Experiment gives AlC2Ta3 (P63/mmc) a volume of 13.32 Å³/atom (293 K, diffraction).
Task: estimate the r2SCAN meta-GGA result for AlC2Ta3 (R3m, rhombohedral).
Answer: cell volume per atom 13 Å³/atom